Simulation summary

TiSiO4 (Cmmm), -2% (001) biaxial strain by DFT (PBE) → lattice constant a 6.170 Å, lattice constant b 6.233 Å, lattice constant c 2.840 Å, density 4.255 g/cm³, mean distance to the nearest neighbour 1.821 Å, shortest distance from O to its first shell of neighbours 1.783 Å
CdZnSnO4 (Pmma), -1.6% (001) biaxial strain by DFT (PBE) → volume 13 Å³ per atom
C (R-3) by PBE0@PBE → calculated band gap 5.3 eV; vs measured: C (diamond, Fd-3m): band gap = 5.45 eV
Cd3MnTe4 (Pmm2), +1.5% (001) biaxial strain by r2SCAN meta-GGA → volume 35 Å³ per atom
skippenite (Bi2Se2Te), uniaxial strain ε = -0.8% along [11-20] by DFT-LDA → energy relative to the unstrained cell 0.354 meV/atom, uniaxial stress, positive in tension -0.494 GPa
Ta3NbC4 (Pmmm), uniaxial strain ε = -0.75% along [001] by PET-MAD-S 1.6 (machine-learned potential) → energy relative to the unstrained cell 0.532 meV/atom, uniaxial stress, positive in tension -2.023 GPa
LaYGa2O6 (P4/mmm), at 9 GPa by DFT (PBEsol) → electron effective mass 0.50 electron masses
MgBeS4 (P21/c) by r2SCAN meta-GGA → calculated smallest direct gap 2.423 eV
La4Al3FeO12 (Im-3m), -1.2% (001) biaxial strain by r2SCAN meta-GGA → volume 11 Å³ per atom
Sn2GeSe3 (P-3m1), -1.5% (0001) biaxial strain by MACE-MPA-0 (machine-learned potential) → volume 26 Å³ per atom
Al2SeS (P-6m2), lattice fixed to that of Ga2SeS by PBE+D3(BJ) → calculated band gap 1.0 eV
MgZnO2 (R-3m) by r2SCAN meta-GGA (remark: doubtful: it includes the strain energy of another functional's geometry) → formation energy -2.3 eV per atom
Sr2ZnWO6 (Fm-3m), at 2 GPa by DFT (PBEsol) → electron effective mass 1.54 electron masses
Hg2AsI (P3m1) by PW91 → density of states within about 0.2 eV of the Fermi level 0.285 states/eV per atom, mean Fermi velocity 6.071 10⁵ m/s
Cu2OS (R-3m) by DFT (PBE) → volume 12 Å³ per atom
ZrHf3O8 (Cmmm) by r²SCAN+rVV10 → bulk modulus 228 GPa
L12 Pt3Sn (Pm-3m), -1.5% biaxial strain in the (110) plane by DFT (PBEsol) → lowest optical phonon at the zone centre (negative if imaginary) 82.99 cm⁻¹
La2NiO4 (Fmmm), +4.5% shear deformation between [001] and [110] by r2SCAN meta-GGA → largest spin moment on one atom 1.497 μB, energy relative to the unstrained cell 6.205 meV/atom, shear stress 3.309 GPa; vs measured: unstrained La2NiO4 (P42/ncm): ordered moment = 1.7 μB (for Ni, roughly)
monoclinic NaOH, uniaxial strain ε = +3% along [010] by HSE06 hybrid DFT → calculated band gap 4.8 eV
arsenopyrite (FeAsS) by DFT (PBEsol) → electron effective mass 2.66 electron masses
TlInSeTe (Ima2), +2% (010) biaxial strain by DFT (PBEsol) → longest distance from Tl to its first shell of neighbours 3.577 Å, strain normal to the (010) plane -1.672 %
SiSn (R3m), -1% (0001) biaxial strain by DFT (PBEsol) (remark: doubtful) → energy relative to the unstrained cell 1.908 meV/atom
Cd2Ti2P3Cl3 (C2/m), at 1.5 GPa by DFT-LDA → calculated band gap 0.2 eV
alpha-Si3N4, +1.5% (0001) biaxial strain by HSE06@PBE → calculated smallest direct gap 5.881 eV; vs measured: unstrained Si3N4 (P31c): optical gap = 5.6 eV (powder, diffuse reflectance edge)